formula & space group & case & method & remark & result & experiment \\
\hline
Cs$_2$Cu$_2$ZrTe$_4$ & C222, no. 21 & Lu on the Zr site (LuZr), site fraction 1/4 & DFT-PBEsol & - & energy of substitution 0.36 eV & - \\
HfZr$_3$V$_3$N$_7$ & R3m, no. 160 & Sn on the vanadium site (Sn$_\text{V}$) (site 1 of 3), doped with 16.7% tin & DFT (r2SCAN) & - & D(E) averaged from about 0.4 eV below to about 0.4 eV above E$_F$ 0.444 states/eV per atom & - \\
NbTi$_2$C$_3$ & P-3m1, no. 164 & (10-10) facet, film thickness 13.3 Å & hybrid DFT (HSE06) & doubtful: it includes the strain energy of another functional's geometry & surface energy per unit area 3.88 J m⁻² & - \\
Ti$_9$Zn$_3$C$_2$N & P-3m1, no. 164 & - & HISS & doubtful: it includes the strain energy of another functional's geometry & ΔE$_{mix}$ vs. Pm-3m Ti$_3$ZnN and Pm-3m Ti$_3$ZnC -2.201 meV atom⁻¹ & - \\
Ru$_3$PtZn & C2/c, no. 15 & - & DFT (r2SCAN) & - & volume per atom 13.8 Å^3/atom & - \\
MnAl & Pm-3m & Pd substituting for Al, 1 in 16 & DFT (LDA) & - & D(E) averaged from about 0.4 eV below to about 0.4 eV above E$_F$ 1.206 states/eV per atom; DOS spin polarization near E$_F$ -56.01 %; total spin magnetic moment of the cell 33.11 μB; maximum spin magnetic moment on a single atom 2.108 μB & - \\
Rh$_2$Zn$_4$GeSi & P-6m2, no. 187 & Pt on the Rh site (PtRh) (next to 3 Ge and 8 Zn), site fraction 1/8 & BLYP & - & D(E) averaged from about 0.4 eV below to about 0.4 eV above E$_F$ 0.188 states/eV per atom & - \\
RhPd$_3$ & I4/mmm, no. 139 & Co on the Pd site (CoPd) (site 1 of 2), site fraction 1/24 & DFT (r2SCAN) & - & energy of substitution -0.10 eV & - \\
Hf6GaBi2 & P-62m & - & LAK & doubtful: it includes the strain energy of another functional's geometry & ΔE$_f$ -0.19 eV/atom & - \\
β-MoB$_2$ & - & Br on the B site (BrB) (site 1 of 2), site fraction 1/16 & WC & - & D(E) averaged from about 0.4 eV below to about 0.4 eV above E$_F$ 0.291 states/eV per atom & - \\
Y$_2$Sc$_2$BBr$_5$ & C2/m, no. 12 & neutral Sc on the Y site (ScY), vs. pure elements, 30 atoms/cell & DFT-PBEsol & - & energy of formation 0.19 eV & - \\
Co$_2$CuSn$_4$ & R-3m, no. 166 & (0001) facet, film thickness 8.7 Å & HSE03 & doubtful: it includes the strain energy of another functional's geometry & surface energy per unit area 0.94 J m⁻² & - \\
Sc$_3$BiTe$_2$ & I4/mmm, no. 139 & (110) facet, film thickness 11.7 Å & HSE03 & doubtful: it includes the strain energy of another functional's geometry & surface energy per unit area 0.30 J m⁻² & - \\
LiMnF$_4$ & P2$_1$/c, no. 14 & (110) facet, film thickness 8.5 Å & r2SCAN+rVV10 & - & maximum spin magnetic moment on a single atom 3.433 μB & - \\
Zr$_2$TiGeO$_8$ & Cmmm, no. 65 & N on the O site (NO) (next to 1 Ge and 2 Zr), site fraction 1/32 & DFT (r2SCAN) & - & energy of substitution 5.02 eV & - \\
BaSrRhGe & R3m, no. 160 & Hf on the Sr site (HfSr), site fraction 1/7 & DFT (r2SCAN) & doubtful & energy of substitution 0.69 eV & - \\
Y$_2$Ni$_2$Sn & - & (100) slab, approximately 7 Å thick, indexed in the ordered unit cell, with Cu on the outermost Ni sites & DFT (r2SCAN) & doubtful & work function Φ 3.12 eV & - \\
delafossite CuGaO$_2$ & R-3m, no. 166 & - & mBJ & - & calculated maximum gap around the Fermi energy 1.335 eV; calculated electronic gap between occupied and empty levels 1.335 eV & band gap 2.55 eV (powder, optical absorption) \\
Y3Au4Ga2 & C2/m & (010) surface, 9.0 Å film & DFT (r2SCAN) & - & surface energy per unit area 1.41 J m⁻² & - \\
MgYPt$_2$Si$_2$ & P-3m1, no. 164 & (11-20) facet, film thickness 10.5 Å & DFT (r2SCAN) & - & work function Φ 4.25 eV & - \\
Ba2Nb2O7 & Cmc21 & Hf substituting for Nb (6-fold site), 1 in 8 & DFT (r2SCAN) & - & calculated maximum gap around the Fermi energy 2.067 eV; calculated electronic gap between occupied and empty levels 0.464 eV & - \\
Hf$_6$C$_5$O & C2/m, no. 12 & - & DFT (r2SCAN) & - & D(E) averaged from about 0.4 eV below to about 0.4 eV above E$_F$ 0.184 states/eV per atom & - \\
TaNb$_3$V$_2$C$_3$ & P3m1, no. 156 & neutral Ta vacancy (Vac$_\text{Ta}$), vs. pure elements, 36 atoms/cell & DFT (r2SCAN) & - & energy of formation 4.89 eV & - \\
Sr2PtZn7 & C222 & Al substituting for Zn (site 4 of 5), 1 in 21 & vdW-DF2 & doubtful: it includes the strain energy of another functional's geometry & energy of substitution 0.06 eV & - \\
InSn$_3$ & P6$_3$/mmc, no. 194 & (0001) facet, film thickness 10.9 Å & hybrid DFT (HSE06) & doubtful & D(E) averaged from about 0.2 eV below to about 0.2 eV above E$_F$ 0.442 states/eV per atom & - \\
CoPt$_5$ & P-62m, no. 189 & (10-10) facet, film thickness 4.1 Å & hybrid DFT (HSE06) & doubtful: it includes the strain energy of another functional's geometry & surface energy per unit area 1.79 J m⁻² & - \\
TiAs & P2$_1$3, no. 198 & (001) facet, film thickness 10.0 Å & r2SCAN+SOC & - & work function Φ 4.30 eV & - \\
SnGe$_8$Si$_3$ & Cm, no. 8 & neutral Si vacancy (VSi) (next to 3 Ge and 1 Si), vs. pure elements, 24 atoms/cell & hybrid DFT (HSE06) & doubtful: it includes the strain energy of another functional's geometry & energy of formation 2.07 eV & - \\
Cd$_4$Sn$_5$GeO$_{16}$ & P-1, no. 2 & neutral O vacancy (VO) (site 2 of 8), 52-atom supercell & RS-DDH & - & calculated maximum gap around the Fermi energy 3.094 eV; calculated electronic gap between occupied and empty levels 3.094 eV & - \\
Pu2Pt & Pnma & (001) surface, 13.8 Å film & DFT-PBEsol & - & mean distance to the closest neighbouring atom 2.868 Å; film thickness (nucleus to nucleus) 12.19 Å; shortest interatomic distance 2.781 Å & - \\
InGa$_3$Al$_4$As$_8$ & Cm, no. 8 & Ge on the As site (GeAs) (site 5 of 8), site fraction 1/24 & TM & doubtful: it includes the strain energy of another functional's geometry & energy of substitution 1.76 eV & - \\
HfNiGe & Pnma, no. 62 & (100) facet, film thickness 6.4 Å & r2SCAN+rVV10 & doubtful: it includes the strain energy of another functional's geometry & surface energy per unit area 2.61 J m⁻² & - \\